Calculated properties

antifluorite Li2S in Fm-3m, (110) surface, 12.0 Å film by vdW-DF => conduction band minimum below the vacuum level 1.7 eV
rhombohedral ordered HfAs₀.₅P₀.₅ in R3̄m, W-for-Hf substitution (W_Hf), 1 of 32 replaced by HSE06 => substitution energy 3.1 eV
Ge2N2O in Cm, As substituting for Ge, 1 in 12 by LDA => total spin moment per cell 1 Bohr magnetons, highest spin moment of any atom 0.362 Bohr magnetons
orthorhombic SrLaAuSTe₂ in Cmcm, neutral Au vacancy (V_Au), 36-site supercell, all Δμ = 0 relative to the elemental phases by HSE06 (remark: doubtful: it includes the strain energy of another functional's geometry) => E_f 0.8 eV
HfPt5Al in P4/mmm, Ni substituting for Pt (11-fold site), 1 in 20 by r²SCAN => lattice constant a 3.983 Å, cell parameter along the c axis 7.058 Å, average of the 11 shortest interatomic distances from the doping site 2.746 Å, volumetric strain based on volume per atom -0.842 %
ZrZnInAl in Pmmm, Li substituting for Zn, 1 in 8 by PBEsol => electronic density of states near the Fermi level (within about 0.4 eV) 0.289 states/eV per atom
hexagonal ZrMoN₂ in P6̄m2, neutral Mo self-interstitial (Moᵢ), 32-atom supercell by PBEsol => electronic density of states near the Fermi level (within about 0.4 eV) 0.465 states/eV per atom
monoclinic In₂Ga₂Te₃S₃ in Cm by HSEsol (remark: doubtful) => optical constant k at λ = 193 nm 2.301
monoclinic ordered Ge₀.₄₃₇₅Si₀.₅₆₂₅ in Cm, neutral Si vacancy (V_Si) (site 4 of 9), Ge-rich environment, 48 atoms per supercell by r²SCAN (remark: doubtful: a label or description may not fit the structure that was computed) => E_f 3.9 eV
rhombohedral Ca₂Mg₂Cu in R3̄m by PBEsol => bulk modulus B0 33 GPa
orthorhombic B₃P₂As in Pmm2, Be-for-B substitution (Be_B) (site 2 of 4), 1 of 12 replaced by HSE06 (remark: doubtful: it includes the strain energy of another functional's geometry) => substitution energy 1.4 eV
PtV₂Te₆, neutral Pt-on-vanadium antisite (Pt_V) in a sheet, 27-site supercell, all Δμ = 0 relative to the elemental phases by r²SCAN => E_f 0.1 eV
Ca3Cu8Ga3 in P-1, neutral Ca vacancy (4-fold site), 28-atom cell, from the pure elements by HSE06 (remark: doubtful: it includes the strain energy of another functional's geometry) => E_f 2.4 eV
trigonal BaYPd₂Ga₂(112̄0) in P3̄m1, thickness t = 9.0 Å by PBEsol => E_surf 1.0 J/m^2
Ta4Al2CN in P-3m1, neutral N interstitial, 32-atom cell by HISS+SOC => electronic density of states near the Fermi level (within about 0.4 eV) 0.208 states/eV per atom
RuRh, (10-11) film, ~9 Å slab cut parallel to {20-21} of the hexagonal parent structure, with Pt occupying the outermost Rh sites by PBEsol => mean nearest-neighbour (NN) spacing 2.565 Å, thickness t measured between outermost atomic centres 8.707 Å, separation between a replacement atom and the closest atom in the rest of the thin film 2.565 Å
ZrGa2-type TiAl₂ by MS-PBEl => electronic density of states near the Fermi level (within about 0.4 eV) 0.458 states/eV per atom
orthorhombic Nb₃MoCN₂(100) in Immm, thickness t = 10.9 Å by r²SCAN => vacuum work function 3.3 eV
tetragonal Sr₂Ag₂NiO₂Se₂(100) in I4/mmm, thickness t = 7.9 Å by HISS => highest spin moment of any atom 1.724 Bohr magnetons
tetragonal CoPt₆Ni₅ in P4/mmm, neutral Pt vacancy (V_Pt) (next to 2 Co, 6 Ni and 4 Pt), 48-site supercell, all Δμ = 0 relative to the elemental phases by r²SCAN => E_f 1.8 eV
L12 MnNi3 in Pm-3m, Mo substituting for Mn, 1 in 8 by r²SCAN => substitution energy 0.8 eV
Ti₃Mo₂, (0001) film, ~9 Å slab cut parallel to {111} of the cubic parent structure, with Nb occupying the outermost Ti sites by PBEsol => vacuum work function 3.8 eV
monoclinic YAu₄ in C2/m by rMS-RPBEl (remark: doubtful: it includes the strain energy of another functional's geometry) => formation enthalpy -0.6 eV atom⁻¹
tetragonal LaCoSb₂(101) in P4/nmm, thickness t = 4.0 Å by HSE03 (remark: doubtful: it includes the strain energy of another functional's geometry) => E_surf 0.8 J/m^2
hexagonal BaBrI in P6̄2m by LDA (remark: doubtful: it includes the strain energy of another functional's geometry) => formation enthalpy -2.4 eV atom⁻¹
tetragonal La₂Pt₄AlGe₃ in P4̄m2, neutral Pt vacancy (V_Pt) (site 3 of 3), 30-atom supercell by HSE06 => electronic density of states near the Fermi level (within about 0.4 eV) 0.446 states/eV per atom
orthorhombic La₄Cd₂Zn₂Sb₃PO₄ in Fmm2 by PBEsol => formation enthalpy -1.8 eV atom⁻¹
monoclinic Cd₂SnSe₃S in Cm by HSE06 => theoretical bandgap 2.2 eV
hexagonal Y₃NiCu₂Al₃ in P6̄2m by PBEsol+DMFT => theoretical bandgap 0.0 eV
monoclinic Al₆P₅Sb(100) in C2, thickness t = 17.7 Å by BEEF-vdW (remark: doubtful: it includes the strain energy of another functional's geometry) => E_surf 1.0 J/m^2
cubic V₂MoFe in Fm3̄m, Ru-for-Fe substitution (Ru_Fe), 1 of 8 replaced by r²SCAN+rVV10 => substitution energy -1.0 eV
C54 RuAl₂, Ag-for-Al substitution (Ag_Al), 1 of 16 replaced by HSE06 => theoretical maximum gap around the Fermi energy 0.239 eV, theoretical gap between the highest occupied and lowest unoccupied levels 0.000 eV; vs experimental value: undoped RuAl2 (Fddd): band gap = 0.3 eV (polycrystal, 95% dense, Arrhenius fit of resistivity above 500 K)